Calculated properties

Compound; Space group; Case; Theory; Remark; Cell volume per atom [Å3/atom]; lab value
Pt2Sn3S8Se2; P3m1; -0.5% uniaxial strain along [11-20]; optPBE-vdW; -; 23.0; -
fluorite-type NiSi2; -; -; rVV10; -; 13.7; volume 13.17 Å³/atom (diffraction)
ZnHg3Se2Te2; Cmm2; -; PET-OMAD-S (machine-learned potential); -; 29.9; -
ZnPb2S3; C2/m; -; GGA-PBEsol; -; 22.7; -
α-AgGaO2; R-3m; -3% biaxial strain in the (0001) plane; LAK; -; 11.9; unstrained AgGaO2 (Pna21): volume 13.59 Å³/atom (293 K, diffraction)
half-Heusler BiMgCu; F-43m; at 3 GPa; CHGNet 0.3.0 (machine-learned potential); -; 21.3; -
PdTi5; Cmmm; -; MACE-MPA-0 (machine-learned potential); -; 16.5; -
HgF2; Pnma; -; PET-MAD-S 1.6 (machine-learned potential); -; 13.0; HgF2 (Fm-3m): volume 14.17 Å³/atom (diffraction)
Al2B4As3PSb2; Cm; -; r²SCAN; -; 17.9; -
Ga3Y; Pm-3m; -; vdW-DF3-opt2; -; 19.1; -
BaScSe2; R-3m; -; SCAN; -; 26.8; -
La2O2Se; I4/mmm; -1% biaxial strain in the (001) plane; MS1; -; 20.4; unstrained La2O2Se (P-3m1): volume 20.44 Å³/atom (diffraction)
BSe; R-3m; -; PET-MAD-S 1.6+D3(BJ) (machine-learned potential); -; 15.6; -
InCu2Rh; I-4m2; -; SCAN; -; 14.0; -
AlTi5; Cmmm; -; TM; -; 16.7; -
RhCo4; I4/m; -; PET-OMat-S (machine-learned potential); -; 11.7; -
Zr2Fe; I4/mcm; -; GGA-PBEsol; -; 18.0; volume 19.01 Å³/atom (diffraction)
HfZr2N3; Immm; -; vdW-DF-C09; -; 11.8; -
Cu3AsSe4; I-42m; -0.8% uniaxial strain along [001]; HISS; -; 21.4; -
CdMg3O4; P-43m; -; WC; -; 13.1; -
AlGa3Sb4; P-43m; -; r²SCAN; -; 29.0; -
AlB2-type MgB2; P6/mmm; -; GGA-PBEsol; -; 9.5; volume 9.68 Å³/atom (diffraction)
TiHf2GeC4; P3m1; -; PET-MAD-S 1.6 (machine-learned potential); -; 14.3; -
CoGe2; I4/mcm; -; GGA-PBEsol; -; 13.5; -
Al3PTe2; I4/mmm; -; HSE; doubtful: it relaxed to a cell whose proportions differ from the given one's by over 8%; 23.4; -
Mg5CaAs4; P-3m1; -; r²SCAN; -; 22.2; -
ZnCuBa2Ge2; P-6m2; -; optB88-vdW; -; 28.0; -
NbZrN2; Pmma; -; SevenNet-0 (machine-learned potential); -; 11.6; -
infinite-layer CuSrO2; -; -; r2SCAN-L; -; 13.3; -
PbSn4SeTe4; I4mm; -; MACE-MPA-0 (machine-learned potential); -; 32.4; -
AgAuSn; F-43m; -; SevenNet-0 (machine-learned potential); -; 23.4; -
PbHfO4; I41/a; -; rev-vdW-DF2; -; 12.1; -